{"compound": "WTiO₄", "space_group": "Cm, no. 8", "method": "r2SCAN meta-GGA", "formation energy [eV/atom]": -2.6}
{"compound": "HfTa₂Si₆", "system": "(001) thin film, about 13 Å thick ({0001} on the underlying hexagonal axes), with Pt for the outermost Si", "method": "DFT (PBEsol)", "mean distance to the nearest neighbour [Å]": 2.601, "height between the outermost atoms [Å]": 11.29, "distance from a replaced site to the nearest atom of the rest of the film [Å]": 2.651}
{"compound": "Ti₂Mo₂CN", "space_group": "I-4m2, no. 119", "system": "(100) surface plane, 8.4 Å film", "method": "r2SCAN+rVV10", "remark": "doubtful: it includes the strain energy of another functional's geometry", "surface energy [J/m2]": 2.3}
{"compound": "InGa2Al3As5P", "space_group": "Cm", "method": "DFT (PBEsol)", "electron effective mass [m_e]": 0.07}
{"compound": "SbAsO₄", "space_group": "P2₁/m, no. 11", "system": "free-standing 2D crystal, 1 layer", "method": "PBEsol+D3(BJ)", "calculated band gap [eV]": 3.8}
{"compound": "ordered Sc₀.₇₅In₀.₂₅N", "space_group": "C2/m, no. 12", "system": "Ga replacing In, 1 in 4", "method": "SCAN", "remark": "doubtful: it includes the strain energy of another functional's geometry", "substitution energy [eV]": -0.3}
{"compound": "Li₂CdPb", "space_group": "Fm-3m, no. 225", "system": "Au replacing Cd, 1 in 8", "method": "PET-OMat-S (machine-learned potential)", "substitution energy [eV]": -0.5}
{"compound": "ordered Mg₀.₅Zn₀.₅O", "space_group": "R-3m, no. 166", "system": "(10-10) surface plane, 3.5 Å film", "method": "PBE+D3", "calculated band gap [eV]": 1.4, "measured": "Mg0.5Zn0.5O (alloy, P63mc): band gap = 4.5 eV (film)"}
{"compound": "YScTaNbO8", "space_group": "C2", "method": "LAK", "remark": "doubtful: it includes the strain energy of another functional's geometry", "energy of mixing from Y2TaNbO8 and Sc2TaNbO8 in the C2 structure [meV/atom]": 13.78}
{"compound": "CrTe", "space_group": "Fm-3m, no. 225", "system": "(001) surface plane, 17.2 Å film", "method": "r2SCAN+rVV10", "remark": "doubtful: it includes the strain energy of another functional's geometry", "surface energy [J/m2]": 0.6}
{"compound": "GeBi2Te4", "space_group": "R3m", "method": "r2SCAN meta-GGA", "remark": "doubtful: it includes the strain energy of another functional's geometry", "formation energy [eV/atom]": -0.2, "measured": "GeBi2Te4 (R-3m): formation enthalpy = -114 kJ/mol"}
{"compound": "ordered CaZr₀.₅Ti₀.₅O₃", "space_group": "Fm-3m, no. 225", "method": "mBJ", "electron effective mass [m_e]": 0.75}
{"compound": "V", "space_group": "Im-3m", "system": "(311) surface, 6.8 Å film", "method": "DFT (PBE)", "calculated band gap [eV]": 0.0, "measured": "bulk V (Im-3m): band gap = 0 eV (a metal, no gap)"}
{"compound": "HfO₂", "space_group": "Pbca, no. 61", "system": "(001) surface plane, 10.2 Å film", "method": "DFT (PBE)", "electron affinity [eV]": 3.6, "measured": "HfO2 (phase not stated): electron affinity = 2.7 eV"}
{"compound": "ZnO", "space_group": "P42/mnm", "system": "Al substituting for Zn, 1 in 16", "method": "DFT (PBEsol)", "lattice constant a [Å]": 5.528, "lattice constant c [Å]": 3.243, "mean distance from the doped site to its 4 nearest neighbours [Å]": 1.801, "change in volume per atom [%]": -0.169}
{"compound": "ordered Sc₀.₅In₀.₅N", "space_group": "R-3m, no. 166", "system": "neutral Sc vacancy, 28-atom cell, from the pure elements", "method": "SevenNet-0 (machine-learned potential)", "formation energy [eV]": 5.8}